{"compound": "wurtzite BN", "system": "+3% shear deformation between [1-100] and [0001]", "method": "GFN1-xTB (tight binding)", "energy difference ΔE with respect to the unstrained lattice [meV/atom]": 5.117, "τ [GPa]": 9.246}
{"compound": "Al3Hf", "space_group": "Fmmm", "method": "DFT-PBEsol", "calculated energy band gap [eV]": 0.00, "experiment": "Al3Hf (I4/mmm): band gap = 0 eV (metallic, no gap)"}
{"compound": "tetragonal VLaO4", "space_group": "I4_1/amd", "method": "PET-OMAD-S (machine-learned potential)", "minimum optical phonon frequency ω_min at the Γ point (imaginary modes negative) [cm^-1]": 79.55}
{"compound": "ordered Ga0.5Al0.5N", "space_group": "P4/mmm", "system": "-2.4% isotropic strain within the (001) plane", "method": "HSE06@PBE", "calculated Eg^dir [eV]": 3.791}
{"compound": "cubic Li3Sb", "system": "-1.6% isotropic strain within the (001) plane", "method": "DFT-r2SCAN", "reciprocal of the direction-averaged inverse hole effective mass [mₑ]": 0.295, "energy difference ΔE with respect to the unstrained lattice [meV/atom]": 1.994, "average in-plane stress (σxx + σyy)/2 (tensile > 0) [GPa]": -0.948}
{"compound": "CdCl2-type CdBr2", "space_group": "R-3m", "system": "+4.5% uniaxial strain parallel to [11-20]", "method": "PET-OMat-S+D3(BJ) (machine-learned potential)", "V/N [Å^3/atom]": 29.8}
{"compound": "GaBP2", "space_group": "P3m1", "method": "DFT-PBEsol", "V/N [Å^3/atom]": 15.6}
{"compound": "Zn2HgTe3", "space_group": "I-4m2", "method": "DFT-PBEsol", "C13 [GPa]": 39.21, "C33 [GPa]": 64.14, "C44 [GPa]": 27.28, "VRH Poisson's ratio": 0.316, "isotropic aggregate VP [km/s]": 3.352, "polycrystalline transverse sound velocity [km/s]": 1.740}
{"compound": "B2 OsTi", "space_group": "Pm-3m", "method": "rev-vdW-DF2", "remark": "doubtful", "mean Fermi speed [10⁵ m/s]": 6.805}
{"compound": "ordered Cd0.25Hg0.75S", "space_group": "P-43m", "method": "DFT-PBE", "V/N [Å^3/atom]": 27.1}
{"compound": "antifluorite K2Te", "method": "DFT (LDA)", "E_form [eV per atom]": -1.06}
{"compound": "L12 Pt3In", "space_group": "Pm-3m", "method": "DFT-r2SCAN", "E_form [eV per atom]": -0.43}
{"compound": "CuSrP", "space_group": "P6_3/mmc", "method": "DFT-PBEsol", "theoretical density [g/cm3]": 5.003, "mean nearest-neighbour distance [Å]": 2.618, "lattice parameter a [Å]": 4.067, "cell parameter along the c axis [Å]": 8.442, "average distance from the Cu site to its 3 nearest neighbors [Å]": 2.348, "experiment": "a = 4.146, c = 8.376 Å (X-ray diffraction)"}
{"compound": "antifluorite Na2Se", "system": "at 1 gigapascals", "method": "vdW-DF", "electron band mass [mₑ]": 0.26}
{"compound": "AlTi", "space_group": "P-3m1", "system": "periodic 2/2 multilayer", "method": "DFT-PBEsol", "density of states N(E) averaged over approximately EF ± 0.4 eV [states/eV per atom]": 0.786, "direction-averaged Drude plasma frequency [eV]": 4.380, "ωp (basal plane) [eV]": 5.050, "Drude ħω_p (c-axis component) [eV]": 2.558, "orientation-averaged ρλ product [10⁻¹⁶ Ω m²]": 11.07, "basal-plane ρλ [10⁻¹⁶ Ω m²]": 8.397}
{"compound": "CuIr", "space_group": "P4/mmm", "method": "DFT (LDA)", "bulk elastic modulus [GPa]": 274}
{"compound": "HfNiGe", "space_group": "F-43m", "method": "PBE0", "calculated energy band gap [eV]": 1.41}
{"compound": "α-GeTe", "space_group": "R3m", "system": "at 4 GPa", "method": "MACE-MPA-0 (machine-learned potential)", "remark": "doubtful", "V/N [Å^3/atom]": 25.3, "experiment": "GeTe (Fm-3m) at ambient pressure: volume = 27.16 Å³/atom (diffraction)"}
{"compound": "bcc Rb", "method": "DFT-r2SCAN", "density of states N(E) averaged over approximately EF ± 0.2 eV [states/eV per atom]": 0.830, "mean Fermi speed [10⁵ m/s]": 8.112, "direction-averaged Drude plasma frequency [eV]": 3.831, "orientation-averaged ρλ product [10⁻¹⁶ Ω m²]": 26.33, "experiment": "plasma energy = 3.65 eV (from optical plasma edge, core polarisation neglected)"}
{"compound": "NbP", "space_group": "I41md", "system": "at 6 GPa", "method": "DFT-PBEsol", "VRH shear modulus G [GPa]": 120.5, "Young's modulus E in the Hill approximation [GPa]": 307.3, "C11 [GPa]": 380.8, "C12 [GPa]": 193.3, "C13 [GPa]": 156.5, "C33 [GPa]": 301.1, "experiment": "NbP (tetragonal non-centrosymmetric, I41md) at ambient pressure: C11 = 350 GPa (single crystal, 77 K, ultrasound pulse-echo), C33 = 270 GPa (single crystal, 77 K, ultrasound pulse-echo)"}
{"compound": "face-centered cubic Ti", "method": "DFT-PBEsol", "electron-phonon coupling strength λ": 1.192, "electron MFP at room temperature [nm]": 1.626, "experiment": "Ti (hcp, P63/mmc): electron–phonon coupling constant = 0.38"}
{"compound": "NaCl-type LaTe", "method": "DFT-PBE", "density of states N(E) averaged over approximately EF ± 0.4 eV [states/eV per atom]": 0.652}
{"compound": "CdCN2", "space_group": "R-3m", "system": "at 5 GPa", "method": "DFT-PBEsol", "remark": "without LO-TO splitting", "maximum zone-center phonon frequency (no LO-TO splitting) [cm^-1]": 2086}
{"compound": "tetragonal BaO2", "system": "+2.4% isotropic strain within the (001) plane", "method": "vdW-DF2", "remark": "without LO-TO splitting", "maximum zone-center phonon frequency (no LO-TO splitting) [cm^-1]": 783, "experiment": "unstrained BaO2 (I4/mmm): highest zone-centre phonon = 843 cm⁻¹ (powder, Raman)"}
{"compound": "CsBr2F", "space_group": "P4/mmm", "method": "TPSS", "calculated Eg^dir [eV]": 2.065}
{"compound": "YLiS2", "space_group": "R-3m", "method": "DFT (LDA)", "calculated energy band gap [eV]": 1.59}
{"compound": "galena (PbS)", "space_group": "Fm-3m", "method": "DFT (LDA)", "remark": "without LO-TO splitting", "maximum zone-center phonon frequency (no LO-TO splitting) [cm^-1]": 79, "experiment": "highest zone-centre phonon = 65.04 cm⁻¹ (300 K, zone-centre TO phonon)"}
{"compound": "PtS", "space_group": "P42/mmc", "system": "-1.5% biaxial strain in the (001) plane", "method": "r2SCAN+rVV10", "calculated energy band gap [eV]": 0.66, "experiment": "PtS (tetragonal, B17, P42/mmc): band gap = 0.64 eV (polycrystal, thermal gap, p-type)"}
{"compound": "Al2BAs3", "space_group": "P3m1", "system": "+3.6% shear deformation between [1-100] and [0001]", "method": "PBEsol+D3(BJ)", "calculated Eg^dir [eV]": 0.432}
{"compound": "ordered Sn0.25Si0.75O2", "space_group": "Immm", "method": "PET-OMAD-S (machine-learned potential)", "V/N [Å^3/atom]": 8.9}
{"compound": "ordered ScSe0.5S0.5", "space_group": "P4/mmm", "method": "SCAN", "calculated energy band gap [eV]": 0.00}
{"compound": "HfSiC2", "space_group": "P3m1", "method": "rSCAN", "electron band mass [mₑ]": 0.35}